Simulation summary

With OFR2, we obtain for monoclinic rhodium copper telluride (RhCuTe4) (space group P2/m, no. 10) (at 4 GPa) a calculated energy band gap of 0.00 eV.
Calculations on tetragonal yttrium cobalt platinum carbide (Y2CoPtC) (space group P4/mmm, no. 123) with HSE06 yield a calculated energy band gap of 0.00 eV.
Calculations on monoclinic CuAlSeS (space group Pm, no. 6) with HSE06 yield a calculated energy band gap of 3.82 eV.
Calculations on Nb2Ni4Al3Ge3 (space group I4/mmm) (at 10 GPa) with HSE06 yield a calculated energy band gap of 0.00 eV.
Calculations on tetragonal Ba2OTe (space group P4/nmm, no. 129) (+1.5% shear strain between [001] and [100]) with CAM-B3LYP yield a calculated energy band gap of 5.40 eV. As measured, unstrained Ba2OTe (P4/nmm) has an optical gap of 3.0 eV (approximate value).
With PBEsol, we obtain for TiWCu (space group P4/nmm) a calculated energy band gap of 0.00 eV.
With GW (G0W0@r²SCAN), we obtain for rhombohedral TiNBr (space group R-3m, no. 166) (on the lattice of ZrNBr) a calculated energy band gap of 2.12 eV.
Calculations on trigonal molybdenum tantalum niobium carbide (MoTaNbC3) (space group P-3m1, no. 164) with MS-B86bl yield a calculated energy band gap of 0.00 eV.
With PBEsol+DMFT, we obtain for tetragonal lanthanum cobalt lead silicide (La2Co2PbSi) (space group P4mm, no. 99) (on the lattice of La2Co2GeSi) a calculated energy band gap of 0.00 eV.
With rVV10, we obtain for orthorhombic InBPAs (space group Pmm2, no. 25) a calculated energy band gap of 0.00 eV.
With DD-RSH-CAM, we obtain for rhombohedral gallium aluminum nitride (Ga5Al3N8) (space group R3m, no. 160) a calculated energy band gap of 4.11 eV.
Calculations on InGaAl3N5 (space group R3m) with HSE06 yield a calculated energy band gap of 2.25 eV.
With WC, we obtain for tetragonal strontium cadmium oxide (SrCdO2) (space group P4/mmm, no. 123) a calculated energy band gap of 0.00 eV.
Calculations on trigonal HfNb5C3N3 (space group P3m1, no. 156) with HSE06 yield a calculated energy band gap of 0.00 eV.
With MS0, we obtain for CdGeTeO6 (space group P312) a calculated energy band gap of 2.36 eV.
With optB86b-vdW, we obtain for monoclinic Cd3PBrI2 (space group Pm, no. 6) (-1.5% uniaxial strain along [010]) a calculated energy band gap of 1.13 eV.
With rSCAN, we obtain for cubic strontium titanium aluminum oxide (Sr2TiAlO6) (space group Fm-3m, no. 225) a calculated energy band gap of 0.00 eV.
Calculations on trigonal TiHfS3Se (space group P3m1, no. 156) with rVV10 yield a calculated energy band gap of 0.00 eV.
Calculations on stannite Cu2ZnGeSe4 (+1% biaxial strain in the (001) plane) with HISS yield a calculated energy band gap of 1.38 eV. When unstrained Cu2ZnGeSe4 (I-4) is measured, the band gap is 1.38 eV (powder, diffuse reflectance).
Calculations on tetragonal zirconium titanium copper oxide (ZrTi2CuO) (space group I4/mcm, no. 140) with HISS yield a calculated energy band gap of 0.00 eV.
With HSE06, we obtain for tetragonal AgPbSeF (space group P4/nmm, no. 129) (-1.5% biaxial strain in the (001) plane, other dimensions held) a calculated energy band gap of 2.05 eV.
Calculations on cubic Zr3N4 (-0.5% biaxial strain in the (110) plane) with DD-RSH-CAM yield a calculated energy band gap of 1.51 eV. As measured, unstrained Zr3N4 (cubic (c-Zr3N4), I-43d) has a band gap of 1.6 eV.
With HSE12, we obtain for Co3SiAl2 (space group P4/mmm) a calculated energy band gap of 0.00 eV.
Calculations on hexagonal intermetallic Au3Cu2In (space group P-6m2, no. 187) with HSE06 yield a calculated energy band gap of 0.00 eV.
With HSE06, we obtain for rhombohedral magnesium cadmium selenide (MgCd3Se4) (space group R3m, no. 160) (on the lattice of MgCd3S4) a calculated energy band gap of 2.15 eV.
With HISS, we obtain for orthorhombic lanthanum yttrium molybdenum nitride (LaYMo2N6) (space group Amm2, no. 38) a calculated energy band gap of 2.05 eV.
Calculations on tetragonal InAlPAs (space group P-4m2, no. 115) with M06-SX yield a calculated energy band gap of 1.88 eV.
With DD-r²SCANH, we obtain for chalcopyrite MgSiP2 (space group I-42d) (-2% uniaxial strain along [110]) a calculated energy band gap of 2.32 eV. When unstrained MgSiP2 (I-42d) is measured, the band gap is 2.2 eV.
With HSE06, we obtain for tetragonal Ba2Sr2InGa3Al4 (space group I4mm, no. 107) (+4.5% shear strain between [110] and [001]) a calculated energy band gap of 0.00 eV.
Calculations on tetragonal ZnBe4SSe4 (space group I-4m2, no. 119) with HSE06 yield a calculated energy band gap of 3.33 eV.
Calculations on boron subarsenide (B6As) with MVS yield a calculated energy band gap of 3.07 eV. When it is measured, the band gap is 3.47 eV.
Calculations on orthorhombic intermetallic NiAu2CuSn2 (space group Immm, no. 71) with LDA yield a calculated energy band gap of 0.00 eV.